Q: What does GGA-PBE give for CuPt-type InGaP<sub>2</sub>?
A: The volume per atom is 23.6 A^3/atom.

Task: estimate the GGA-PBEsol result for Sn<sub>3</sub>Si<sub>5</sub> (P-43m, #215).
Answer: volume per atom 25.0 A^3/atom

Q: What does GGA-PBE give for the (100) surface of α-KHF2 (I4/mcm) (5.5 Å film)?
A: The electron affinity is 0.79 eV.

Task: estimate the GGA-PBEsol result for HfGe<sub>2</sub>N<sub>4</sub> (R3m, #160).
Answer: a 6.007 Å, unit cell dimension c 15.00 Å, volumetric mass density 8.070 g/cm^3, average nearest-neighbour interatomic distance 1.975 Å and average distance between Ge and its 3 nearest neighbours 1.965 Å

Task: estimate the GGA-PBE result for tetrataenite (NiFe).
Answer: near-Fermi-level density of states (DOS, window half-width ≈ 0.2 eV) 0.623 states/eV per atom, Fermi velocity averaged over the Fermi surface 4.675 10⁵ m/s, spin polarization ratio near the Fermi energy -29.81 % and largest on-site spin moment 2.567 μ_B
In the lab, Fe0.5Ni0.5 (alloy, Fm-3m) shows an ordered moment of 2.6 μB (for Fe, neutron diffraction and magnetometry).

Q: What does r²SCAN give for the neutral V<sub>Ge</sub> defect (site 2 of 9) in SnGe<sub>9</sub> (Cm, #8) (30 atoms per supercell)?
A: The avg. 1NN radial relaxation around the defect (+ outward, − inward) is -0.529 Å and the maximum atomic displacement in the host lattice is 2.143 Å.

Task: estimate the GGA-PBEsol result for Ag substituting for Ni (next to 4 Fe, 4 Mn and 4 Ni) in Mn2Fe3Ni7 (Fmmm) (4.76% Ag).
Answer: near-Fermi-level density of states (DOS, window half-width ≈ 0.4 eV) 1.070 states/eV per atom, spin polarization ratio near the Fermi energy -10.31 %, cell spin magnetic moment 53.33 μ_B and largest on-site spin moment 2.834 μ_B

Q: What does LDA give for the neutral V<sub>Ga</sub> defect (next to 4 P) in In<sub>3</sub>Ga<sub>2</sub>P<sub>3</sub>As<sub>2</sub> (Imm2, #44) (30 atoms per supercell)?
A: The avg. 1NN radial relaxation around the defect (+ outward, − inward) is -0.145 Å and the maximum atomic displacement in the host lattice is 0.205 Å.

Task: estimate the PET-MAD-S 1.6 (machine-learned potential) result for the (110) facet of YPdGe (F-43m, #216) (d<sub>slab</sub> = 11.4 Å).
Answer: surface energy per unit area 1.21 J/m^2

Task: estimate the HSE06@PBE result for a film, in (001) orientation, of Na<sub>3</sub>PS<sub>4</sub> (sodium tetrathiophosphate) (≈14-Å-thick layer with the outermost S substituted by Te, indices in the ordered crystal's lattice basis).
Answer: ionisation energy 6.14 eV

Q: What does GGA-PBE give for Si<sub>3</sub>GeO<sub>8</sub> (P3, #143)?
A: The volumetric mass density is 2.359 g/cm^3, the average nearest-neighbour interatomic distance is 1.642 Å, the a is 5.116 Å, the unit cell dimension c is 8.844 Å and the average distance between Si and its 4 nearest neighbours is 1.635 Å.

Task: estimate the PBE+D3(BJ) result for B substituting for Si (site 3 of 7) in 21R-SiC (R3m) (14.3% B).
Answer: calculated HOMO-LUMO energy gap ΔE<sub>HL</sub> 0.000 eV

Task: estimate the GGA-PBE result for the (11-20) facet of Al<sub>2</sub>PSb (R3m, #160) (d<sub>slab</sub> = 4.1 Å).
Answer: calculated band gap E<sub>g</sub> 1.88 eV

Task: estimate the LDA result for the (100) surface of In (I4/mmm) (8.4 Å film) (remark: doubtful: it includes the strain energy of another functional's geometry).
Answer: surface energy per unit area 0.52 J/m^2
Experimentally, In (I4/mmm) has a mean surface energy of 0.63 J/m² (generally measured just below melting point).

Q: What does PET-MAD-S 1.6+D3(BJ) (machine-learned potential) give for a two-dimensional (2D) nanosheet of InSbSe<sub>3</sub> (R3m, #160) (2-layer slab)?
A: The energy of cleavage is 0.42 J/m^2.

Q: What does GGA-PBE give for Mg<sub>3</sub>Zn<sub>2</sub>O<sub>5</sub> (R-3m, #166)?
A: The a is 3.035 Å and the unit cell dimension c is 37.00 Å.

Q: What does optB86b-vdW give for HfGeSi<sub>4</sub>N<sub>8</sub> (Pm, #6) (remark: doubtful: it includes the strain energy of another functional's geometry)?
A: The ΔH<sub>f</sub> is -1.02 eV per atom.

Q: What does GGA-PBEsol give for the (11-20) facet of TiWTaC<sub>3</sub> (P3m1, #156) (d<sub>slab</sub> = 9.2 Å)?
A: The average nearest-neighbour interatomic distance is 2.094 Å, the extent of the slab's atomic coordinates along the surface normal is 7.865 Å and the shortest nearest-neighbor distance is 2.007 Å.

Task: estimate the GGA-PBEsol result for Co<sub>4</sub>SiGe<sub>3</sub> (Im-3m, #229).
Answer: calculated band gap E<sub>g</sub> 0.00 eV

Q: What does r²SCAN give for Pt2Pd2GeSi3 (Pm) (under -1.6% of biaxial strain in the (001) plane (on the ordered crystal's own axes))?
A: The near-Fermi-level density of states (DOS, window half-width ≈ 0.4 eV) is 0.276 states/eV per atom.

Task: estimate the HSE06@PBE result for the (110) facet of GeO<sub>2</sub> (germanium(IV) oxide) (C222<sub>1</sub>, #20) (d<sub>slab</sub> = 13.2 Å).
Answer: calculated band gap E<sub>g</sub> 2.39 eV
In the lab, bulk GeO2 (rutile, P42/mnm) shows a band gap of 4.68 eV (10 K, optical absorption).

Task: estimate the PBE+D3 result for a two-dimensional (2D) nanosheet of CuAl<sub>2</sub>S<sub>4</sub> (remark: doubtful).
Answer: work function 6.69 eV

Task: estimate the GGA-PBE result for Ag3In (C2/m).
Answer: shortest nearest-neighbor distance 2.878 Å

Q: What does GGA-PBEsol give for the (100) facet of Ta<sub>5</sub>MoC<sub>6</sub> (C2/m, #12) (d<sub>slab</sub> = 9.4 Å)?
A: The near-Fermi-level density of states (DOS, window half-width ≈ 0.2 eV) is 0.314 states/eV per atom.

Q: What does SCAN give for the neutral V<sub>Al</sub> defect in Al<sub>2</sub>Cu (P-3m1, #164) (Al-rich limit, 27-atom supercell under +2% (0001) biaxial strain ({111} of the parent cubic lattice)) (remark: doubtful: it includes the strain energy of another functional's geometry)?
A: The E<sub>f</sub> is 1.54 eV.

Q: What does HSE06@PBE give for GeSi<sub>2</sub>N<sub>4</sub> (P2<sub>1</sub>/m, #11)?
A: The calculated lowest direct bandgap is 5.017 eV.

Q: What does r²SCAN give for MgZnO2 (C2/m)?
A: The volume per atom is 9.5 A^3/atom.

Task: estimate the GGA-PBEsol result for the (111) facet of L12-ordered Fe<sub>3</sub>Pt (d<sub>slab</sub> = 6.4 Å).
Answer: magnetic moment per atom 2.21 Bohr magnetons per atom

Q: What does BLYP give for Cu<sub>6</sub>In<sub>3</sub>Al<sub>2</sub>GaO<sub>12</sub> (P-31m, #162)?
A: The average electron effective mass is 0.45 m_0.

Q: What does GGA-PBE give for the (100) facet of ZrTiO<sub>4</sub> (zirconium titanate) (C2/m, #12) (d<sub>slab</sub> = 15.6 Å)?
A: The electron affinity is 3.77 eV.

Task: estimate the LDA result for a film, in (001) orientation, of InAs (indium monoarsenide) (≈14-Å-thick layer).
Answer: work function 4.70 eV

Q: What does PBE+D3(BJ) give for the neutral V<sub>S</sub> defect in HfSTe (P3m1, #156) (27-atom cell, μ<sub>i</sub> = μ<sub>i</sub>(pure element))?
A: The E<sub>f</sub> is 4.51 eV.